## In4P2AsSb (space group Pmm2), Bi substituting for P (site 3 of 3), 1 in 8
vdW-DF2 results
remark: doubtful: it includes the strain energy of another functional's geometry
substitution energy: 0.4 eV

## Li2H4O2BrI (space group Pmm2, no. 25)
HSE06 results
calculated widest gap near the Fermi level: 4.943 eV
calculated gap between filled and empty levels: 4.943 eV

## M'-YTaO4 (space group P2/c), Ca substituting for Y, 1 in 4
r²SCAN results
lattice constant a: 5.119 Å
lattice constant b: 5.468 Å
lattice constant c: 5.324 Å
mean distance from the doped site to its 8 nearest neighbours: 2.433 Å
change in volume per atom: 0.707 %

## Ir4FeRu4 (space group I4/mmm, no. 139)
PBEsol+DMFT results
largest lasting moment of a d shell in the paramagnet: 0.999 μB
largest instantaneous moment of a d shell: 2.094 μB
mass enhancement of the quasiparticles: 1.429

## Ga2In3As2Sb3 (space group C2, no. 5)
r2SCAN50 results
remark: doubtful
calculated widest gap near the Fermi level: 2.314 eV
calculated gap between filled and empty levels: 2.314 eV

## CoFe2Mn2 (space group I4/mmm, no. 139), vanadium substitutional on manganese, site fraction 1/10
PBEsol results
remark: doubtful
density of states within about 0.4 eV of the Fermi level: 1.176 states/eV per atom
spin polarisation near the Fermi level: 17.43 %
net spin moment of the cell: 41.92 μB
largest spin moment on one atom: 2.552 μB

## NiYP2 (space group I-4m2, no. 119), (100) facet, d_slab = 3.8 Å
HSE06 results
remark: doubtful: it includes the strain energy of another functional's geometry
surface energy: 1.2 J/m2

## scheelite-type VLuO4 (space group I4_1/a, no. 88), strontium substitutional on lutetium, site fraction 1/4
r²SCAN results
largest spin moment on one atom: 0.161 μB

## h-InYO3, platinum substitutional on indium, site fraction 1/6
B1WC results
calculated widest gap near the Fermi level: 1.760 eV
calculated gap between filled and empty levels: 1.760 eV
net spin moment of the cell: 1 μB
largest spin moment on one atom: 0.542 μB
experimental value: undoped InYO3 (P63cm): band gap = 3.8 eV (powder, diffuse reflectance edge)

## Ag2CuAlSe4 (space group I-4), neutral Se-on-Ag antisite (site 1 of 2), 32-atom cell, from the pure elements
r²SCAN results
formation energy: 1.1 eV

## Ge2Si2C (space group Imm2, no. 44), boron substitutional on silicon (site 1 of 4), site fraction 1/20
HSEsol results
density of states within about 0.4 eV of the Fermi level: 0.074 states/eV per atom

## ZrHf2S4Se2 (space group Cm, no. 8), 2D sheet, layer count 2
rVV10 results
electron affinity: 5.3 eV